At the DFT-HSE06 level, cubic Cd3ZnO4 in P-43m shows a calculated bandgap of 1.2 eV. In the lab, Cd3ZnO4 (alloy, Fm-3m) shows an optical gap of 2.8 eV.